At the r2SCAN level, Cd5S4Te [R3m] shows a formation energy of -0.7 eV/atom.
At the HSE06 level, Sr2ZnSe2F2 [P-4m2] shows a calculated smallest direct gap of 3.095 eV.
According to PBEsol, RhCoNb10 [C2/m, no. 12] (-1.5% biaxial strain in the (100) plane) has a lattice constant a of 9.217 Å, a lattice constant b of 6.379 Å, a lattice constant c of 7.003 Å, a density of 9.270 g/cm³, a mean distance to the nearest neighbour of 2.690 Å and a shortest distance from Co to its first shell of neighbours of 2.674 Å.
At the GFN1-xTB (tight binding) level, Si3GeSn2 [I-4m2, no. 119] shows a bulk modulus of 71 GPa.
At the r2SCAN+D4 level, CdSiN2 [I-42d, no. 122] shows a volume of 12 Å³/atom.
According to AM05, IrPt3 [Pmmm] has a calculated band gap of 0.0 eV.
According to optB88-vdW, Ru3WN4 [Pmm2, no. 25] has a density of states within about 0.2 eV of the Fermi level of 0.634 states/eV per atom.
At the PBEsol level, NbCd3 [Pm-3m] shows a density of states within about 0.2 eV of the Fermi level of 0.424 states/eV per atom, a mean Fermi velocity of 4.756 10⁵ m/s, a shear modulus (Hill average) of 55.87 GPa, a Young's modulus (Hill average) of 143.8 GPa, an elastic constant C11 of 163.2 GPa and an elastic constant C12 of 87.44 GPa.
At the AM05 level, ordered InTe0.75S0.25 [Pm, no. 6] shows a calculated band gap of 0.0 eV.
At the DD-RSH-CAM level, Lu2HfO5 [C2/c] (on the lattice of Lu2TiO5) shows a calculated band gap of 7.9 eV.
At the PET-OMat-S (machine-learned potential) level, WZr4 [I4/m, no. 87] (on the lattice of Ti4W) shows a lowest optical phonon at the zone centre (negative if imaginary) of 129.1 cm⁻¹.
At the HSE06+D3(BJ) level, InSbTe3 [R3m, no. 160] (+4.5% shear strain between [1-100] and [0001]) shows a calculated smallest direct gap of 0.880 eV.
According to LDA (VWN), In2Sc4CN [P-3m1, no. 164] has a density of states within about 0.2 eV of the Fermi level of 0.564 states/eV per atom.
According to HSE06, PtTa3Hf2 [R-3m, no. 166] has an elastic constant C33 of 321.9 GPa, an elastic constant C44 of 86.89 GPa, a Poisson's ratio (Hill average) of 0.306, a longitudinal speed of sound in a polycrystal of 4.339 km/s, a transverse speed of sound in a polycrystal of 2.295 km/s and an elastic Debye temperature of 285.4 K.
At the PBEsol level, Au2ScYGe2 [P3m1, no. 156] (-0.8% biaxial strain in the (0001) plane) shows an energy relative to the unstrained cell of 2.038 meV/atom and a mean in-plane stress, positive in tension of -2.107 GPa.
According to r2SCAN, rock-salt ScS [Fm-3m, no. 225] (+3.6% uniaxial strain along [110]) has a volume of 18 Å³/atom. When unstrained ScS (Fm-3m) is measured, the volume is 17.23 Å³/atom (diffraction).
According to r2SCAN, ordered MgSe0.4S0.2Te0.4 [Cm, no. 8] has a mean electronic relative permittivity of 4.540 and a long-wavelength refractive index (mean over directions) of 2.131.
At the MS-PBEl level, TiS [P-6m2, no. 187] shows a volume of 15 Å³/atom. In experiments on TiS (R-3m), the volume is 14.86 Å³/atom (diffraction).
At the LDA level, AlB2-type TiB2 [P6/mmm, no. 191] shows a density of states within about 0.4 eV of the Fermi level of 0.135 states/eV per atom.
At the r2SCAN level, Rb3TeH [Pm-3m] (remark: without LO-TO splitting) shows a highest zone-center phonon of 656 cm-1.
According to SevenNet-0 (machine-learned potential), WVSi2C4 [P3m1] has an elastic constant C11 of 277.8 GPa, an elastic constant C12 of 139.4 GPa, an elastic constant C13 of 186.6 GPa, an elastic constant C33 of 383.6 GPa and an elastic constant C44 of -8.52 GPa.
At the PET-OMat-S (machine-learned potential) level, LuBrI2 [P21/m, no. 11] (remark: doubtful: it relaxed to a cell whose proportions differ from the given one's by over 8%) shows a formation energy of -1.6 eV/atom.
According to LDA, Cu5W [Cmmm, no. 65] has a calculated band gap of 0.0 eV.
According to optB88-vdW, Ca2SnS3 [P-3m1] has a lowest optical phonon at the zone centre (negative if imaginary) of 68.39 cm⁻¹.